| Crystal | Symmetry | Case | Functional | Remark | Result | measured |
|---|---|---|---|---|---|---|
| GeSi2P4 | P21/m | +2.4% biaxial strain in the (100) plane | PBEsol | - | a-axis lattice constant 9.522 Å; b-axis length 3.804 Å; unit-cell edge length c 10.06 Å; ρ_calc 2.673 g cm⁻³; average nearest-neighbor distance 2.273 Å; shortest P nearest-neighbour distance 2.227 Å | - |
| rock salt lithium bromide | - | - | r2SCAN | - | a-axis lattice constant 5.457 Å; ρ_calc 3.550 g cm⁻³; average nearest-neighbor distance 2.728 Å; shortest Li nearest-neighbour distance 2.728 Å; maximum distance from Li to its first-shell neighbors 2.728 Å | a = 5.501 Å (NaCl structure, 299 K), density = 3.464 g/cm³ (NaCl structure) |
| Hf₄N₃ | I4/mmm | +0.5% (001) biaxial strain | r2SCAN | - | a-axis lattice constant 4.538 Å; unit-cell edge length c 9.057 Å; ρ_calc 13.46 g cm⁻³; average nearest-neighbor distance 2.227 Å; shortest Hf nearest-neighbour distance 2.176 Å; maximum distance from Hf to its first-shell neighbors 2.271 Å | - |
| β-pyrochlore W₂CsO₆ | - | - | PBE | - | a-axis lattice constant 10.45 Å; ρ_calc 6.955 g cm⁻³; average nearest-neighbor distance 2.098 Å | a = 10.321 Å (single crystal, 250 K, synchrotron single-crystal X-ray diffraction) |
| rock salt barium sulphide | - | 1 GPa | r2SCAN | - | a-axis lattice constant 6.376 Å; ρ_calc 4.340 g cm⁻³; average nearest-neighbor distance 3.188 Å; shortest S nearest-neighbour distance 3.188 Å; maximum distance from S to its first-shell neighbors 3.188 Å; volume strain ε_V -2.093 % | BaS (halite type, Fm-3m) at ambient pressure: density = 4.38 g/cm³; BaS (rock salt, Fm-3m) at ambient pressure: a = 6.39 Å |
| V₁₇Sm₂C₃ | R-3m | - | PBE | - | a-axis lattice constant 9.054 Å; unit-cell edge length c 13.40 Å | - |
| ordered Sn₀.₅Ge₀.₅Se₀.₂₅S₀.₅Te₀.₂₅ | Pm | uniaxial strain ∥ [001]: -1.6% | rev-vdW-DF2 | - | a-axis lattice constant 4.692 Å; b-axis length 3.990 Å; unit-cell edge length c 10.98 Å; ρ_calc 5.277 g cm⁻³; average nearest-neighbor distance 2.591 Å; shortest Te nearest-neighbour distance 2.900 Å | - |
| ordered InTe₀.₂₅Se₀.₃₇₅S₀.₃₇₅ | Pm | +1% (001) biaxial strain | PBE+D3(BJ) | - | a-axis lattice constant 7.039 Å; b-axis length 4.081 Å; unit-cell edge length c 16.64 Å; ρ_calc 5.234 g cm⁻³; average nearest-neighbor distance 2.623 Å; shortest S nearest-neighbour distance 2.537 Å | - |
| ordered Hf₀.₅Zr₀.₅O₂ | Cmmm | - | PBEsol | - | a-axis lattice constant 6.827 Å; b-axis length 6.842 Å; unit-cell edge length c 3.220 Å; ρ_calc 7.368 g cm⁻³; average nearest-neighbor distance 2.080 Å; shortest O nearest-neighbour distance 2.074 Å | - |
| HfZrSe4 | I-4m2 | - | PBEsol | - | a-axis lattice constant 5.271 Å; unit-cell edge length c 10.92 Å; ρ_calc 6.409 g cm⁻³; average nearest-neighbor distance 2.631 Å; shortest Zr nearest-neighbour distance 2.638 Å; maximum distance from Zr to its first-shell neighbors 2.657 Å | - |
| trigonal selenium | P3₁21 | +1% (0001) biaxial strain | r2SCAN+D3(BJ) | doubtful | a-axis lattice constant 4.368 Å | unstrained Se (metallic, hexagonal A8, P3121): a = 4.364, c = 4.959 Å (298 K) |
| Sn₂FeTlO₆ | P4mm | - | PBE+U | - | a-axis lattice constant 5.420 Å; unit-cell edge length c 5.079 Å | - |